Simulation summary

[r²SCAN+U] Pd3V2F12 [R-3]: largest atomic moment = 1.41 μB, magnetisation = 0.10 T
[r²SCAN] Ba₄Mo₁₃O₁₄N₇ [Pmna, orthorhombic] (remark: the magnetic order is undecided): largest atomic moment = 0.74 μB, magnetisation = 0.06 T, size of the spin polarisation at Fermi level = 24 %
[r²SCAN] 2H-AgFeO₂: largest atomic moment = 3.88 μB, magnetisation = 0.00 T, lead of parallel spins over the best other order = -41 meV per magnetic atom
[r²SCAN] BaVS₃ [P6₃/mmc, hexagonal]: largest atomic moment = 1.01 μB, magnetisation = 0.11 T, size of the spin polarisation at Fermi level = 97 %, lead of parallel spins over the best other order = 5 meV per magnetic atom
[GGA-PBE] Na₃MoCl₆ [P3̄1c, trigonal]: largest atomic moment = 2.01 μB, magnetisation = 0.00 T, lead of parallel spins over the best other order = -2 meV per magnetic atom
[GGA-PBE] ZrFe4Co6Cu [P4/mmm]: largest atomic moment = 2.84 μB, magnetisation = 1.51 T, size of the spin polarisation at Fermi level = 51 %, lead of parallel spins over the best other order = 188 meV per magnetic atom
[r²SCAN] Co4H [P-3m1]: largest atomic moment = 1.95 μB, magnetisation = 1.79 T, size of the spin polarisation at Fermi level = 65 %, lead of parallel spins over the best other order = 115 meV per magnetic atom
[r²SCAN+rVV10] Rb₂TaBr₆ [Fm3̄m, cubic]: largest atomic moment = 0.61 μB, magnetisation = 0.04 T, lead of parallel spins over the best other order = 4 meV per magnetic atom
[r²SCAN] K3CrH5 [P4/mmm]: largest atomic moment = 2.57 μB, magnetisation = 0.00 T, lead of parallel spins over the best other order = -15.7 meV per magnetic atom
[r²SCAN+U] RbPdCrF6 [Pmmm]: largest atomic moment = 2.45 μB, magnetisation = 0.00 T, lead of parallel spins over the best other order = -79 meV per magnetic atom
[r²SCAN] KCoH₃ [P6₃/mmc, hexagonal] (remark: the magnetic order is undecided): largest atomic moment = 0.95 μB, magnetisation = 0.00 T, size of the spin polarisation at Fermi level = 0.0 %, lead of parallel spins over the best other order = -3 meV per magnetic atom
[r²SCAN+rVV10] Sc₃TcPt₂Sb₃ [Imm2, orthorhombic]: largest atomic moment = 0.73 μB, magnetisation = 0.10 T, size of the spin polarisation at Fermi level = 22 %, lead of parallel spins over the best other order = 4.8 meV per magnetic atom
[r²SCAN] EuSi₃ [I4̄m2, tetragonal]: largest atomic moment = 6.74 μB, magnetisation = 0.00 T, size of the spin polarisation at Fermi level = 0.0 %, lead of parallel spins over the best other order = -1 meV per magnetic atom
[r²SCAN] Na₄Hg₃F₁₃ [P1̄, triclinic] (remark: the magnetic order is undecided): largest atomic moment = 0.33 μB, magnetisation = 0.04 T, lead of parallel spins over the best other order = -4 meV per magnetic atom
[r²SCAN] ThMnCoSi₂ [I4/mmm, tetragonal]: largest atomic moment = 3.50 μB, magnetisation = 0.11 T, size of the spin polarisation at Fermi level = 12 %, lead of parallel spins over the best other order = -28.7 meV per magnetic atom
[r²SCAN+U+rVV10] RbVMoCl₆ [P1, triclinic]: largest atomic moment = 2.41 μB, magnetisation = 0.00 T, lead of parallel spins over the best other order = -161 meV per magnetic atom
[r²SCAN+U] NaFe₂F₆ [P2, monoclinic] (remark: the magnetic order is undecided): largest atomic moment = 4.04 μB, magnetisation = 0.00 T, lead of parallel spins over the best other order = -27.3 meV per magnetic atom
[r²SCAN+rVV10] Cs₂CuFeBr₆ [I4/mmm, tetragonal]: largest atomic moment = 3.81 μB, magnetisation = 0.00 T, lead of parallel spins over the best other order = -107 meV per magnetic atom
[r²SCAN+rVV10] FeAl₂O₄ [I4₁/amd, tetragonal]: largest atomic moment = 3.24 μB, magnetisation = 0.00 T, lead of parallel spins over the best other order = -25 meV per magnetic atom
[HSE] LiFe₂F₆ [P321, trigonal]: largest atomic moment = 4.10 μB, magnetisation = 0.63 T, lead of parallel spins over the best other order = -19 meV per magnetic atom
[r²SCAN+rVV10] alpha-MnSO₄: largest atomic moment = 4.19 μB, magnetisation = 0.00 T, lead of parallel spins over the best other order = -10 meV per magnetic atom; vs expt.: ordered moment = 4.8 μB (for Mn, 4.2 K, neutron powder diffraction)
[r²SCAN] VMn2H2 [C2/m]: largest atomic moment = 3.20 μB, magnetisation = 0.00 T, size of the spin polarisation at Fermi level = 0.0 %, lead of parallel spins over the best other order = -200 meV per magnetic atom
[r²SCAN+rVV10] Heusler Co₂VAl: largest atomic moment = 1.12 μB, magnetisation = 0.50 T, size of the spin polarisation at Fermi level = 100 %, lead of parallel spins over the best other order = 108 meV per magnetic atom; vs expt.: ordered moment = 0.92 μB (for Co), saturation moment per atom = 0.412 μB (L2_1/B2, partial B2 disorder)
[r²SCAN+rVV10] Cs2CrAs2 [Amm2]: largest atomic moment = 3.35 μB, magnetisation = 0.00 T, lead of parallel spins over the best other order = -97.1 meV per magnetic atom